Simulation summary

Within r2SCAN, the (111) surface of La3YO6 (Ia-3) is found to have an E_vac − E_VBM (semilocal DFT) of 5.27 eV and a semilocal EA of 1.77 eV.
Within r2SCAN, ZrTaCo4(111) (F-43m) is found to have a surface energy of 2.5 J/m2.
LaRhGe (P4/nmm) was studied in r2SCAN, where its mean atomic volume equals 22 Å³ per atom.
Within r2SCAN, a neutral N-site vacancy in Ca7Ge3N2 (Cmmm) (N-rich chemical potentials) is found to have a defect formation energy of 3.0 eV.
ordered In0.25Al0.75As(110) (P-43m) was studied in r2SCAN+rVV10, where its surface energy equals 0.9 J/m2.
spinel MgAl5O7N(01-12) (R3m) was studied in r2SCAN (remark: may be polar), where its surface energy equals 2.1 J/m2.
Within rev-vdW-DF2, Zr7SnMo16O64 (C2/m) is found to have a formation energy per atom of -2.4 eV/atom.
Na2ZnS2 (Ibam) was studied in r2SCAN, where its mean atomic volume equals 21 Å³ per atom.
ZrNbN3 (Pnma) was studied in HSE06, where its mean atomic volume equals 11 Å³ per atom.
Ti2ZnN MAX phase was studied in r2SCAN, where its density ρ equals 5.59 g/cm^3, its energy relative to competing phases equals 39 meV/atom, its cohesive energy per atom equals 5.05 eV/atom and its DOS(EF) equals 0.47 per eV per atom.
CuAl3P2Se2 (P-4m2) was studied in r2SCAN, where its density ρ equals 3.59 g/cm^3, its energy relative to competing phases equals 6 meV/atom and its cohesive energy per atom equals 4.06 eV/atom.
Within PBEsol, Th5OsPt4 (I4/m) (compare: mixture) is found to have a volume V from the PBE functional revised for solids (PBEsol) of 24.84 Å³ per atom and a formation energy calculated with the PBEsol functional of -0.953 eV/atom.
As measured, ThAu2 (P6/mmm) has a volume of 22.25 Å³/atom (diffraction). ThAu2 (P6/mmm) was studied in r2SCAN, where its mean atomic volume equals 23 Å³ per atom.
Within r2SCAN, PrCuGe2(131) (Cmcm) is found to have a r²SCAN adsorption energy E_ads of molecularly adsorbed H2O of -0.80 eV.
InGaAsP (R3m) was studied in r2SCAN+rVV10, where its shallow-donor binding energy in the hydrogenic effective-mass approximation equals 4.6 meV, its donor Bohr radius equals 112.4 angstrom and its static permittivity εs in the screened Coulomb potential of a point charge equals 14.0.
Within HSE06, Rb3PbF6 (P2_1/c) (remark: the magnetic order is undecided) is found to have a net spin moment of 0.0 μB/atom.
AgGa2PSe2(001) (I-4m2) was studied in r2SCAN+rVV10, where its surface energy equals 0.5 J/m2.
Mg7CdZn24O32 (P1) was studied in r2SCANh, where its calculated band gap with SOC equals 2.59 eV, its density ρ equals 5.17 g/cm^3 and its energy relative to competing phases equals 29 meV/atom.
TaPd12In3 (Cmmm) was studied in r2SCAN, where its mean atomic volume equals 16 Å³ per atom.
A neutral Ti-site vacancy in orthorhombic Gd2TiO5 (Ti-rich chemical potentials) was studied in r2SCAN+U, where its defect formation energy equals 13.6 eV.
MgMoN2 (P63/mmc) was studied in HSE06 (remark: without LO-TO splitting), where its ω_max(Γ) equals 821 cm^-1.
Mg3TeO6 (R3) was studied in r2SCAN, where its bulk modulus B0 equals 151 GPa.
Within r2SCAN, ScZr4N5(001) (I4/m) is found to have a vacuum work function of 2.0 eV.
natalyite (NaVSi2O6) was studied in r2SCAN+U, where its density ρ equals 3.51 g/cm^3 and its energy relative to competing phases equals -42 meV/atom.